Calculated properties

| Crystal | Space group | System | Theory | Remark | Result | measured |
|---|---|---|---|---|---|---|
| Ba2O6TiZr | No. 25 | under 3 GPa | PBE | - | a 4.113 angstrom; lattice parameter b 8.129 angstrom; c 4.175 angstrom; crystal density 6.064 g cm⁻³; nearest-neighbor distance averaged over all atoms 2.142 angstrom | - |
| CGeSi10 | Cm | - | r2SCAN | - | calculated energy band gap 0.00 eV | - |
| ScCu2InO4 | P-3m1 | - | PBEsol | - | average volume per atom 13.1 Å³ per atom | - |
| Al3As2InSb2 | No. 25 | - | PBEsol | - | directionally averaged hole effective mass (harmonic mean) 0.124 m_e; GH 30.15 GPa; E_VRH 77.15 GPa; Hill-averaged Poisson ratio 0.279; Vickers hardness HV from an empirical formula 4.553 GPa | - |
| AlAs4In5P2 | No. 6 | biaxially strained by -0.8% in the (001) plane | PBE | - | average volume per atom 27.1 Å³ per atom | - |
| Al2O4Zn spinel | No. 227 | -0.8% uniaxial deformation along [001] | MACE-MPA-0 (machine-learned potential) | - | average volume per atom 9.7 Å³ per atom | unstrained Al2O4Zn (Fd-3m): volume 9.44 Å³/atom (diffraction) |
| Hf5C3Ta2 | C2/m | at 3 GPa | LDA | - | density of states within about 0.2 eV of the Fermi energy 0.655 states/eV per atom | - |
| RuO4 | C2/c | -0.75% biaxial strain in the (100) plane | r2SCAN+D3(BJ) | - | effective mass of electrons 2.33 m_e | - |
| 1T-SSeSn | - | - | PBE+D3(BJ) | - | average volume per atom 23.9 Å³ per atom | - |
| Ta3Nb4VN8 | Cm | -2.4% biaxial strain in the (001) plane | SevenNet-l3i5 (machine-learned potential) | - | energy relative to the unstrained structure 25.06 meV atom⁻¹; mean biaxial stress (tension positive) -15.88 GPa | - |
| orthorhombic BCr | - | +2% uniaxial deformation along [010] | PET-OMat-S (machine-learned potential) | without LO-TO splitting | ω_max(Γ) 828 1/cm | - |
| ordered W0.75Mo0.25O3 | No. 25 | biaxially strained by -1.5% in the (001) plane | PBEsol | - | average volume per atom 13.7 Å³ per atom | - |
| Nd2O2Se | No. 164 | biaxially strained by -1% in the (0001) plane | PBE | - | strain perpendicular to the (0001) plane 0.746 % | - |
| LiSb | No. 123 | - | PBEsol | - | crystal density 5.060 g cm⁻³; nearest-neighbor distance averaged over all atoms 3.088 angstrom; a 3.133 angstrom; c 4.302 angstrom; Sb-site bond length averaged over the 12 nearest neighbours 3.103 angstrom | - |
| AlAsTi | No. 43 | biaxially strained by +2.4% in the (001) plane | PBEsol | - | density of states within about 0.2 eV of the Fermi energy 0.374 states/eV per atom | - |
| TaNiSi | F-43m | - | PBE | - | minimum optical phonon frequency ω_min at the Γ point (imaginary modes negative) 229.1 1/cm | - |